Simulation summary

| compound | symmetry | case | method | remark | result | lab value |
|---|---|---|---|---|---|---|
| HfReS2Se2 | P-6m2, no. 187 | +2.4% isotropic strain within the (0001) plane | DFT (LDA) | - | mean density of states in a window of roughly ±0.2 eV centred on EF 0.385 states/eV per atom | - |
| Au2Br5ClCs2 | Fmm2, no. 42 | +3% isotropic strain within the (001) plane | PET-OMat-S (machine-learned potential) | - | V/N 39 Å3/atom | - |
| GdGe2Y | Amm2, no. 38 | -0.5% isotropic strain within the (100) plane | PET-OMat-S (machine-learned potential) | - | V/N 23 Å3/atom | - |
| CrCuS4Sn | Imma, no. 74 | +4.5% shear deformation between [100] and [001] | DFT-PBEsol | - | maximum spin magnetic moment on a single atom 2.520 μB; energy relative to the unstrained structure 5.874 meV/atom; stress in shear 2.276 GPa | - |
| NbScSe8Sr4 | C2/m, no. 12 | under 6 GPa | DFT-PBE | - | lattice parameter along the a axis 15.97 Å; cell length b 4.966 Å; cell length c 9.818 Å; volumetric mass density 5.058 g/cm³; mean nearest-neighbour (NN) spacing 2.647 Å; shortest Nb–X distance (X in the first shell) 2.483 Å | - |
| NdCoAuSi3 | P-6m2 | - | DFT-PBE | not the ground state | magnetization M 0.6 Bohr magnetons per atom | - |
| cubic STO | Pm-3m, no. 221 | +1% uniaxial strain parallel to [001] | DFT-PBE | - | V/N 12 Å3/atom | unstrained SrTiO3 (Pm-3m): volume = 11.85 Å³/atom (diffraction) |
| AlGa4N6Y | P3m1, no. 156 | - | PW91 | - | computed minimum direct band gap 1.855 eV | - |
| Hf2SiGe | Pmmm | - | DFT-PBE | - | lattice parameter along the a axis 3.792 Å; cell length b 3.929 Å; cell length c 4.960 Å; volumetric mass density 10.28 g/cm³; mean nearest-neighbour (NN) spacing 2.730 Å | - |
| Cs2SnGeI6 | P4/m | - | SevenNet-l3i5 (machine-learned potential) | - | Voigt–Reuss–Hill shear modulus 7.38 GPa; Young's modulus E in the Hill approximation 18.58 GPa; C11 17.55 GPa; C12 6.83 GPa; C13 9.87 GPa; C33 35.29 GPa | - |
| GeWO5 | Pm | - | MACE-MPA-0 (machine-learned potential) | - | V/N 12 Å3/atom | - |
| CoFe2Ni | P4/mmm, no. 123 | +0.5% uniaxial strain parallel to [001] | DFT (LDA) | - | V/N 11 Å3/atom | - |
| In2Al3Sb5 | R3m | - | PW91 | - | V/N 33 Å3/atom | - |
| YAH (yttrium orthoaluminate) | - | - | DFT-PBE | - | V/N 12 Å3/atom | volume = 12.34 Å³/atom (diffraction) |
| silver subfluoride (Ag2F) | P-3m1 | - | DFT-PBE | - | bulk modulus K 80 GPa | - |
| CuKN2Nb | P-4m2, no. 115 | +0.8% isotropic strain within the (100) plane | DFT-PBEsol | - | cell length c 6.274 Å; volumetric mass density 4.388 g/cm³; mean nearest-neighbour (NN) spacing 2.214 Å; shortest K–X distance (X in the first shell) 2.863 Å; largest K–ligand distance in the first coordination shell 3.143 Å; (100) out-of-plane strain -0.583 % | - |
| Al2As2In2PSb | Pm, no. 6 | +1% isotropic strain within the (100) plane | hybrid DFT (HSE06) | - | computed minimum direct band gap 1.016 eV | - |
| O6Sr2TiZr | Fm-3m, no. 225 | - | DFT-PBE | - | conduction-band effective mass 0.60 m0 | - |
| F10MnVZn2 | P21/c, no. 14 | - | PBE+U | - | lattice parameter along the a axis 7.868 Å; cell length b 6.148 Å; cell length c 8.621 Å; lattice angle β of the conventional cell 116.2 degrees | - |
| Zr2GeSiS2 | P-4m2 | - | PET-OMat-S (machine-learned potential) | without LO-TO splitting | top zone-centre optical mode 310 cm-1 | - |
| O8SiTa2Zr | P-4m2, no. 115 | - | DFT-PBE | - | lattice parameter along the a axis 3.526 Å; cell length c 10.44 Å; volumetric mass density 7.797 g/cm³; mean nearest-neighbour (NN) spacing 2.005 Å | - |
| Ga4TeSeS2 | P3m1 | - | r²SCAN+D4 | - | conduction-band effective mass 0.17 m0 | - |
| Mn2Ti2VZn3 | Amm2, no. 38 | +2% isotropic strain within the (001) plane | MACE-MPA-0 (machine-learned potential) | - | V/N 14 Å3/atom | - |
| Zn6Se5Te | P3m1 | - | DFT (r2SCAN) | - | conduction-band effective mass 0.13 m0 | - |
| Al3B2GaN6 | Cm, no. 8 | - | DFT (LDA) | - | V/N 11 Å3/atom | - |
| GeO4Sn | P-6m2, no. 187 | - | DFT-PBE | - | heat of formation -1.3 eV atom⁻¹ | - |
| L10 FePt | - | -1.5% isotropic strain within the (110) plane | DFT-PBEsol | not the ground state | (110) out-of-plane strain 1.723 % | - |
| Rh2O3(II)-type gallium(III) oxide | - | - | PET-OMat-S+D3(BJ) (machine-learned potential) | - | V/N 10 Å3/atom | Ga2O3 (C2/m): volume = 10.44 Å³/atom (273 K, diffraction) |
| HfTi3O8 | C2/m | +1.6% uniaxial strain along [001], other dimensions held | HSE06+D3(BJ)-ATM | - | computed band gap 3.4 eV | - |
| KLuS2 | R-3m | at 1 GPa | DFT (r2SCAN) | - | lowest zone-centre optic mode frequency (negative when imaginary) 114.8 cm-1 | - |
| wurtzite ZnS | P63mc | - | DFT-PBE | - | lattice parameter along the a axis 3.846 Å; cell length c 6.308 Å; volumetric mass density 4.004 g/cm³; mean nearest-neighbour (NN) spacing 2.358 Å; shortest Zn–X distance (X in the first shell) 2.358 Å; largest Zn–ligand distance in the first coordination shell 2.362 Å | a = 3.811, c = 6.234 Å (wurtzite, 300 K), density = 4.09 g/cm³ (wurtzite 2H, X-ray density) |
| CaCdSSe | Pmm2, no. 25 | - | DFT (LDA) | - | V/N 28 Å3/atom | - |